Calculated properties

[PBE+D3(BJ)] HfPtSSe3 (space group Pm): ΔHf = -0.84 eV per atom
[DFT (PBEsol)] K3TaSb2O9 (space group No. 65): ΔHf = -1.97 eV per atom
[PET-MAD-S 1.6+D3(BJ) (machine-learned potential)] BiTeI (space group No. 156): ΔHf = -0.55 eV per atom [expt.: formation enthalpy = -82.58 kJ/mol (298 K, EMF data of Aliev and Babanly 2008)]
[DFT (PBEsol)] LiNbO3-type MgSiO3: ΔHf = -2.77 eV per atom [expt.: MgSiO3 (orthoenstatite, Pbca): formation enthalpy = -1546 kJ/mol (298 K)]
[DFT (PBE)] HfZrSe3S, two-dimensional (2D) nanosheet (remark: doubtful: it includes the strain energy of another functional's geometry): ΔHf = -1.40 eV per atom
[SCAN] Zr2SnPtSe8, two-dimensional (2D) nanosheet (remark: doubtful: it includes the strain energy of another functional's geometry): ΔHf = -0.87 eV per atom
[SevenNet-l3i5 (machine-learned potential)] CoAuPb4 (space group No. 97): ΔHf = 0.14 eV per atom
[DFT (LDA)] Y2InN3 (space group No. 47) (remark: doubtful: it includes the strain energy of another functional's geometry): ΔHf = -1.36 eV per atom
[DFT (PBE)] Zn2GeSnN4 (space group No. 7): ΔHf = -0.03 eV per atom
[BLYP] BaCdPF (space group No. 129) (remark: doubtful: it includes the strain energy of another functional's geometry): ΔHf = -1.95 eV per atom
[DFT (r2SCAN)] LaRu2As2 (space group No. 139): ΔHf = -0.87 eV per atom
[DFT (r2SCAN)] Si5CGe4 (space group R3m) (remark: doubtful: it includes the strain energy of another functional's geometry): ΔHf = 0.24 eV per atom
[MACE-MPA-0 (machine-learned potential)] KNaPt4Se3S3 (space group No. 8): ΔHf = -0.62 eV per atom
[SevenNet-0 (machine-learned potential)] In16Se5S7 (space group No. 6) (remark: doubtful: it relaxed to a cell whose proportions differ from the given one's by over 8%): ΔHf = -0.44 eV per atom
[PET-OMat-S (machine-learned potential)] Ta2NbV3N6 (space group No. 174): ΔHf = -1.08 eV per atom
[PBE+D3(BJ)] alpha-Bi2Se3: ΔHf = -0.40 eV per atom [expt.: formation enthalpy = -139.6 kJ/mol (powder, 298 K, EMF of concentration cells)]